First-principles data

Formula & Symmetry & System & Theory & Remark & Result & lab value \\
\hline
Ca$_2$Nb$_2$O$_7$ & Cmc2$_1$, #36 & - & PBEsol & - & volumetric mass density 4.435 g/cm³; average distance from each atom to its closest neighbor 1.977 Å; a-axis lattice constant 3.872 Å; b-axis length 26.31 Å; lattice constant c 5.556 Å; average Ca-site bond length (first coordination sphere) 2.643 Å & Ca2Nb2O7 (phase not stated): density = 4.39 g/cm³ \\
ordered Mg$_2$Si$_{0.5}$Ge$_{0.5}$ & R-3m, #166 & +1.6% biaxial strain in the (0001) plane, other dimensions held & PBE0@PBE & - & calculated bandgap energy 1.12 eV & - \\
ZrSi2GeO8 & P-1 & - & r2SCAN & - & atomic volume 9.3 A^3/atom & - \\
ordered Cs$_{0.5}$K$_{0.5}$F & P4/mmm, #123 & on the lattice of CsRbF2 & PBE+D3 & - & lowest zone-centre optic mode frequency (negative when imaginary) 28.12 cm^-1 & - \\
CrMoN$_2$ & P-3m1, #164 & - & PBEsol & - & atomic volume 8.9 A^3/atom & - \\
Na$_2$LiBiO$_4$ & P-6m2, #187 & - & revPBE & - & atomic volume 15.3 A^3/atom & - \\
B20 CoGe & P213 & - & LDA & - & lowest zone-centre optic mode frequency (negative when imaginary) 143.1 cm^-1 & - \\
NaYbS$_2$ & R-3m, #166 & on the lattice of NaYbSe2 & HSEsol & 4f levels left out & calculated bandgap energy 3.56 eV & unstrained NaYbS2 (R-3m): band gap = 2.7 eV (optical absorption) \\
PdRu & P4/mmm, #123 & - & r2SCAN & - & formation energy from the elements 0.29 eV atom⁻¹ & - \\
ordered Sn$_{0.25}$Ge$_{0.75}$ & R3m, #160 & -0.5% uniaxial strain along [11-20] & r2SCAN & - & electronic DOS in a window of about ±0.2 eV centered on the Fermi energy 0.034 states/eV per atom; energy difference ΔE with respect to the unstrained lattice 0.284 meV per atom; longitudinal stress in uniaxial tension (+) or compression (−) -0.515 GPa & - \\
Gd2AuSn4 & P-4m2 & -2.4% uniaxial strain along [100] & SevenNet-l3i5 (machine-learned potential) & - & atomic volume 27.1 A^3/atom & - \\
K2TlIn & F-43m & -1.6% uniaxial strain along [110] & PBE & - & volumetric mass density 4.808 g/cm³; average distance from each atom to its closest neighbor 3.509 Å; min. K–1NN distance 3.531 Å; maximum distance from K to its first-shell neighbors 3.561 Å; average strain perpendicular to the loading direction 0.625 % & - \\
ordered ZrS$_{0.5}$Se$_{1.5}$ & P-3m1, #164 & P-3m1 order with 25% unlike pairs & LDA & doubtful: it includes the strain energy of another functional's geometry & relative energy vs. P3m1 ordering 0.020 meV per atom & - \\
Rb3PBr6 & Fm-3m & at 1 GPa & PET-OMAD-S (machine-learned potential) & - & atomic volume 35.1 A^3/atom & - \\
chalcopyrite LiInSe$_2$ & I-42d, #122 & - & PET-OMat-S+D3(BJ) (machine-learned potential) & - & atomic volume 25.6 A^3/atom & - \\
Na$_3$NbO$_8$ & I-42m, #121 & - & PBE & doubtful & electron band mass 1.64 m_0 & - \\
LaFe$_2$Ge$_2$ & I4/mmm, #139 & - & RPBE & - & calculated bandgap energy 0.00 eV & band gap = 0 eV (a metal, no gap) \\
tetragonal PbTiO3 & P4mm & +0.8% uniaxial strain along [001] & PBE & without LO-TO splitting & maximum zone-center phonon frequency (no LO-TO splitting) 752 cm^-1 & unstrained PbTiO3 (tetragonal perovskite, P4mm): highest zone-centre phonon = 626.8 cm⁻¹ (ceramic, 300 K, unpolarised Raman) \\
Pb$_2$TiNbO$_6$ & P4/mmm, #123 & - & PET-OMat-S (machine-learned potential) & without LO-TO splitting & maximum zone-center phonon frequency (no LO-TO splitting) 589 cm^-1 & - \\
NbVO$_5$ & Cm, #8 & - & r2SCAN & - & min. Nb–1NN distance 1.772 Å; maximum distance from Nb to its first-shell neighbors 1.950 Å & - \\
Bi3SbTe6 & R3m & +0.5% biaxial strain in the (001) plane & PBE+D3(BJ) & - & energy difference ΔE with respect to the unstrained lattice 0.293 meV per atom; mean in-plane stress σ$_∥$ (positive = tensile) 0.301 GPa & - \\
PtS$_2$ & P-3m1, #164 & +1% biaxial strain in the (0001) plane & GFN1-xTB (tight binding) & without LO-TO splitting & maximum zone-center phonon frequency (no LO-TO splitting) 272 cm^-1 & PtS2 (P-3m1): highest zone-centre phonon = 343 cm⁻¹ (film, Raman) \\
ordered Sc$_{0.25}$In$_{0.75}$N & Pm, #6 & - & r2SCAN & - & electron band mass 0.16 m_0 & - \\
WTaS$_4$ & - & ultrathin sheet & PBE & - & average distance from each atom to its closest neighbor 2.436 Å; height difference Δz between the highest and lowest atoms 3.136 Å; a-axis lattice constant 3.272 Å; b-axis length 5.684 Å; ⟨d$_{NN}$⟩ (Ta site, 6-fold coordination) 2.465 Å & - \\